- CaCuPtSi₂ (calcium copper platinum silicide) (#119), (001) in-plane biaxial strain of +2.4%, no out-of-plane cell relaxation: DFT (r2SCAN) (remark: without LO-TO splitting) highest phonon wavenumber at q = 0 (without LO–TO splitting) 359 cm⁻¹
- Si3C2Ge (I-4m2): PET-MAD-S 1.6 (machine-learned potential) (remark: without LO-TO splitting) highest phonon wavenumber at q = 0 (without LO–TO splitting) 773 cm⁻¹
- HgZn₄Te₅ (mercury zinc telluride) (#119), +1.2% shear deformation between [100] and [001]: hybrid DFT (HSE06) (remark: without LO-TO splitting) highest phonon wavenumber at q = 0 (without LO–TO splitting) 195 cm⁻¹
- YRh2Sn (I4/mmm): DFT (r2SCAN) (remark: doubtful: differences from other cells or methods may come from unequal k-meshes, smearings or other settings; without LO-TO splitting) highest phonon wavenumber at q = 0 (without LO–TO splitting) 211 cm⁻¹
- ScZrTaO6 (P42nm), -2.4% biaxial strain in the (001) plane: hybrid DFT (HSE06) (remark: without LO-TO splitting) highest phonon wavenumber at q = 0 (without LO–TO splitting) 879 cm⁻¹
- Ti5TaIr2 (P-4m2): SevenNet-l3i5 (machine-learned potential) (remark: without LO-TO splitting) highest phonon wavenumber at q = 0 (without LO–TO splitting) 326 cm⁻¹
- LuNiSiN (P4/nmm): DFT (r2SCAN) (remark: without LO-TO splitting) highest phonon wavenumber at q = 0 (without LO–TO splitting) 857 cm⁻¹
- CuIn₃P₂Se₂ (#115): DFT (r2SCAN) (remark: without LO-TO splitting) highest phonon wavenumber at q = 0 (without LO–TO splitting) 329 cm⁻¹
- NbZnI₄ (niobium zinc iodide) (#12): r2SCAN+D3(BJ) (remark: without LO-TO splitting) highest phonon wavenumber at q = 0 (without LO–TO splitting) 214 cm⁻¹
- CuAlI₄ (copper aluminum iodide) (#82): PET-OMat-S+D3(BJ) (machine-learned potential) (remark: without LO-TO splitting) highest phonon wavenumber at q = 0 (without LO–TO splitting) 322 cm⁻¹
- orthorhombic BaSi2 (Pnma), +1.5% uniaxial strain along [001]: DFT (r2SCAN) (remark: without LO-TO splitting) highest phonon wavenumber at q = 0 (without LO–TO splitting) 505 cm⁻¹; vs measured: BaSi2 (orthorhombic, Pnma): highest zone-centre phonon = 486 cm⁻¹ (film, Raman microscopy)
- Cs₄PI (#166): DFT (PBEsol) (remark: without LO-TO splitting) highest phonon wavenumber at q = 0 (without LO–TO splitting) 178 cm⁻¹